Calculated properties

1. AlVO4 (I4_1/amd, No. 141): r2SCAN meta-GGA hole conductivity effective mass (directional harmonic mean) 1.416 m_e, median of the optical transition energies 6.104 eV
2. CaRhPdGe2 (I-4m2, No. 119): DFT (PBEsol) N(E) within ~0.2 eV of EF 0.553 states/eV per atom, shear modulus (VRH average) 42.23 GPa, Hill Young's modulus EH 112.0 GPa, second-order elastic constant C11 150.9 GPa, second-order elastic constant C12 68.85 GPa, second-order elastic constant C13 92.39 GPa
3. Ta4Pd (Fmmm, No. 69): MACE-MPA-0 (machine-learned potential) lowest zone-centre optic mode frequency (negative when imaginary) 42.58 cm-1
4. RhPtAl2 (Fm-3m): rSCAN ΔEf -1.05 eV per atom
5. GeIn4STe6 (P-3m1), -3% biaxial strain in the (0001) plane, other dimensions held: HSE06 hybrid DFT calculated electronic band gap 0.00 eV
6. LuTaSe4 (P2/c, No. 13), at a pressure of 1 GPa: DFT (PBEsol) V/N 23.3 Å3/atom
7. orthorhombic SiSe2 (Ibam, No. 72), (001) in-plane biaxial strain of +1.5%: r²SCAN+D3(BJ) V/N 28.8 Å3/atom [measured: unstrained SiSe2 (Ibam): volume = 28.28 Å³/atom (diffraction)]
8. Bi2SbGaTe6 (R3m, No. 160): r²SCAN+D3(BJ)-ATM V/N 32.6 Å3/atom
9. Ni5CuGa4 (P4/mmm, No. 123), biaxially strained by -2.4% in the (001) plane, cell otherwise fixed: DFT (PBEsol) N(E) within ~0.2 eV of EF 0.448 states/eV per atom, average in-plane normal stress (+ tensile, − compressive) -9.950 GPa
10. CsRb2Ag3BiSb (R3m, No. 160): r2SCAN meta-GGA V/N 35.5 Å3/atom
11. Sn3HfO8 (C222, No. 21): DFT (PBEsol) (remark: doubtful: two programs disagree under PBEsol) hole conductivity effective mass (directional harmonic mean) 2.882 m_e
12. VPd6In (P4/mmm, No. 123): HSE06 hybrid DFT net magnetic moment μ 0.13 μB per atom
13. CF3I (Cmce, No. 64), at a pressure of 0.5 GPa: r²SCAN+D3(BJ) cell length a 6.937 Å, unit-cell edge length b 5.699 Å, c-axis length 19.48 Å, calculated density 3.379 g/cm³, mean NN distance 1.496 Å, shortest C–X distance (X in the first shell) 1.328 Å [measured: CF3I (Cmce): a = 7.535, b = 5.849, c = 19.323 Å (130 K, high-resolution neutron powder diffraction, on the paper's own axes)]
14. ZrCu4Cd (F-43m, No. 216), lattice parameters set to ZrCu4Zn values: HSE12 calculated electronic band gap 0.00 eV
15. Hg3S2Se (P63mc), +1% biaxial strain in the (0001) plane: HSE06 hybrid DFT V/N 27.5 Å3/atom
16. Co5Ru4 (I4/mmm, No. 139), lattice parameters set to Co5Pt4 values: MS-B86bl net magnetic moment μ 1.22 μB per atom